DFT results

Q: What does PET-OMAD-S (machine-learned potential) give for Pb3Si6C (Imm2)?
A: The average volume per atom is 22.7 Å^3/atom.

Q: What does r2SCAN give for ZnZrF6 (P-31c)?
A: The ΔH_f is -3.49 eV per atom.

Task: estimate the HSE06+D3(BJ) result for C6H6F8O6 (C2/c) (under an applied pressure of 3 GPa) (remark: doubtful: the cell may not be fully relaxed).
Answer: calculated band-gap energy 6.45 eV

Task: estimate the SevenNet-l3i5 (machine-learned potential) result for ScInTa2O8 (P2).
Answer: compression modulus 167 GPa

Q: What does optB86b-vdW+SOC give for CoNi2In (I-4m2)?
A: The total magnetic moment per atom is 0.47 Bohr magnetons per atom.

Q: What does r2SCAN give for Ti4PbSiC2 (P-6m2)?
A: The compression modulus is 151 GPa.

Q: What does r2SCAN give for V6IrCo (I4/mmm)?
A: The average volume per atom is 13.0 Å^3/atom.

When unstrained Ta2N (hexagonal, P63/mmc) is measured, the band gap is 0 eV (metallic, no gap).
Task: estimate the PBEsol result for hexagonal Ta2N (P-31m) (-1.5% (0001) biaxial strain).
Answer: calculated band-gap energy 0.00 eV

Task: estimate the PBEsol result for SrLa2PbO6 (R-3).
Answer: compression modulus 83 GPa

As measured, PtTe2 (layered 1T, P-3m1) has a band gap of 0.5 eV (monolayer, scanning tunneling spectroscopy).
Q: What does HSE06+D3(BJ) give for PtTe2 (P6_3/mmc)?
A: The calculated band-gap energy is 0.00 eV.

Q: What does r2SCAN give for Sc4SnAsTe2 (P2/m)?
A: The density of states within about 0.2 eV of the Fermi energy is 0.351 states/eV per atom.

Task: estimate the MACE-MPA-0 (machine-learned potential) result for V10Ru (C2/m) (remark: without LO-TO splitting).
Answer: highest phonon wavenumber at q = 0 (without LO–TO splitting) 269 1/cm

Q: What does PET-OMAD-S (machine-learned potential) give for HfZr3Ti3Al (P3m1)?
A: The ΔH_f is -0.07 eV per atom.

Task: estimate the PBEsol result for Ba6SSe3Te2 (C2/m) (-0.8% (100) biaxial strain).
Answer: elastic strain energy 1.645 meV per atom and average in-plane stress (σ_xx + σ_yy)/2 (tensile > 0) -0.826 GPa

As measured, GeSe (Pnma) has a smallest direct gap of 1.21 eV (orthorhombic layered, 300 K, photoreflectance).
Task: estimate the GW (G0W0@r²SCAN) result for orthorhombic GeSe.
Answer: calculated minimum direct band gap 1.347 eV

Task: estimate the SevenNet-0 (machine-learned potential) result for Sc4CGa2 (I4/mmm) (remark: without LO-TO splitting).
Answer: highest phonon wavenumber at q = 0 (without LO–TO splitting) 490 1/cm